formula; space group; theory; remark; result; measured
Sc3PtAl3Ge2; P-62m; r2SCAN meta-GGA; -; "elastic tensor component C11 188 GPa; elastic tensor component C12 69.1 GPa; elastic tensor component C13 74.0 GPa; elastic tensor component C33 216 GPa; elastic tensor component C44 95.7 GPa"; -
Mo2SbSe2; P2_1/m; r2SCAN meta-GGA; metallic, and in good metals electrons carry most of the heat; "bulk/shear modulus ratio 1.59; speed of sound (longitudinal) 4.51 km/s; transverse speed of sound 2.64 km/s; mean acoustic wave velocity 2.93 km/s; TD 319 K; minimum phonon thermal conductivity 0.73 W m-1 K-1"; -
Li6TlNbO6; R-3m; r2SCAN meta-GGA; -; "m*_DOS (electrons) 2.2 m₀; effective DOS Nc (T = 300 K) 8.2e+19 cm⁻³; energy of the next conduction band above the lowest one 0.08 eV; mh* 1.7 m₀; hole density-of-states effective mass 6.8 m₀; effective DOS Nv (T = 300 K) 4.4e+20 cm⁻³"; -
MoRh3Pt12; P4/mmm; r2SCAN meta-GGA; -; formation enthalpy -0.08 eV per atom; -
MgBeTe2; Pmn2_1; r2SCAN with spin–orbit coupling; -; r2SCAN Eg w/ SOC 2.19 eV; -
K2NaI3; Immm; r2SCAN+rVV10; -; "Vzz(K) 0.24 ×10²¹ V/m²; η of the EFG at K 0.13; modulus of the potassium nuclear quadrupole coupling e²Qq/h 0.353 MHz; highest pure quadrupole resonance frequency of potassium 0.177 MHz; Vzz(Na) 0.28 ×10²¹ V/m²; η of the EFG at Na 0.59"; -
Ti4TaFe; C2/m; r2SCAN meta-GGA; -; net magnetization 0.08 μB per atom; -
3R-TaSe2; R3m; r2SCAN+rVV10; -; "elastic tensor component C11 171 GPa; elastic tensor component C12 52.2 GPa; elastic tensor component C13 8.2 GPa; elastic tensor component C33 46.2 GPa; elastic tensor component C44 12.3 GPa; elastic tensor component C14 3.0 GPa"; -
C8H8ClNO; Cc; r2SCAN+rVV10; -; cell volume per atom 10.0 Å³ per atom; volume = 10.90 Å³/atom (297 K, diffraction)
LaIn2Ge; P4mm; r2SCAN meta-GGA; -; "elastic tensor component C11 113 GPa; elastic tensor component C12 33.4 GPa; elastic tensor component C13 40.9 GPa; elastic tensor component C33 67.6 GPa; elastic tensor component C44 40.1 GPa; elastic tensor component C66 44.4 GPa"; -
LaSc2Mg; P4mm; r2SCAN meta-GGA; metallic, and in good metals electrons carry most of the heat; "bulk/shear modulus ratio 1.77; speed of sound (longitudinal) 4.46 km/s; transverse speed of sound 2.53 km/s; mean acoustic wave velocity 2.82 km/s; TD 277 K; minimum phonon thermal conductivity 0.58 W m-1 K-1"; -
NaLiPuCl6; P-31c; r2SCAN+rVV10 shifted to the HSE06 gap; -; "direct optical absorption onset E_onset at 1 μm⁻¹ 2.85 eV; calculated E_onset − Eg 0.12 eV; direct optical absorption onset E_onset at 10 μm⁻¹ 4.05 eV; α at 589 nm (direct transitions only) 0.00 per μm; ideal solar cell efficiency for a 0.5 μm thick absorber with direct absorption only 4.1 %"; -